DFT results

compound, space group, system, experimental value, method, remark, result
orthorhombic chromium monoboride(001) surface, -, 8.7-Å-thick slab, -, DFT (PBE), doubtful, surface energy γ 3.98 J m-2
stishovite (silicon dioxide), -, "(110) surface plane, 5.9-Å-thick slab", "SiO2 (amorphous): electron affinity = 0.9 eV (300 K, approximate)", HSE06@PBE, -, EA 3.33 eV
ordered Sc0.5In0.5N(11-20) surface, #156, 7.1-Å-thick slab, -, DFT (PBEsol), -, EA 3.30 eV
NbW2SnS8, P-6m2, "neutral S vacancy (site 1 of 4), 36-atom cell, from the pure elements", -, rev-vdW-DF2, -, energy of formation 3.88 eV
MoAl2, #123, "neutral O_{i} center, simulation box of 36 atoms", -, DFT (PBE), -, greatest distance moved by any host atom 0.208 angstrom
ZrWCS, #187, -, -, DFT (PBEsol), -, density of states N(E) averaged over approximately E_F ± 0.4 eV 0.427 states/eV per atom
ZrTi2O, #65, -, -, r2SCAN meta-GGA, -, density of states N(E) averaged over approximately E_F ± 0.4 eV 0.645 states/eV per atom
zinc-blende AlP, F-43m, "(110) surface, 11.6 Å film", "bulk AlP (zincblende, F-43m): smallest direct gap = 3.62 eV (300 K, excitonic gap, photoluminescence)", DFT (PBEsol), -, "calculated direct gap E_g,dir 1.637 eV"
vanadium(III) chloride (VCl3), #148, "sheet, 2 monolayers", -, r²SCAN+rVV10, -, largest atomic spin magnetic moment 1.863 μB
2H-copper indium oxide(11-20) surface, -, 8.4-Å-thick slab, -, HSEsol, -, "calculated direct gap E_g,dir 1.436 eV"
MoW2Se3Te3, -, sheet, -, Stillinger-Weber (force field), doubtful: the cell and its end members may not have kept one structure, mixing energy relative to isostructural WSeTe and MoSeTe sheets 0.001 meV/atom
MnFeNi2, #123, "Cu_{Ni} center, doped with 12.5% copper", -, DFT-LDA, -, density of states N(E) averaged over approximately E_F ± 0.4 eV 1.061 states/eV per atom; spin polarization P close to the Fermi level -25.92 %; total spin magnetic moment of the cell 28.67 μB; largest atomic spin magnetic moment 3.165 μB
SnGeSi6O16, C2, -, -, DFT (PBEsol), -, average volume per atom 15.3 A^3/atom
Ag3CuI4, #215, "neutral O_{i} center, 32-atom cell, μ_i = μ_i(pure element)", -, r2SCAN meta-GGA, doubtful: it includes the strain energy of another functional's geometry, energy of formation 0.89 eV
zinc-blende InSb, F-43m, "(110) surface, 11.7 Å film", "electron affinity = 4.59 eV (single crystal, (110) face, photoelectric threshold minus gap)", r2SCAN meta-GGA, -, EA 3.98 eV
graphite (carbon), #194, "sheet, 1-layer", "C (graphene, P63/mmc): work function = 4.34 eV (monolayer, film)", DFT-LDA, doubtful, vacuum work function 4.65 eV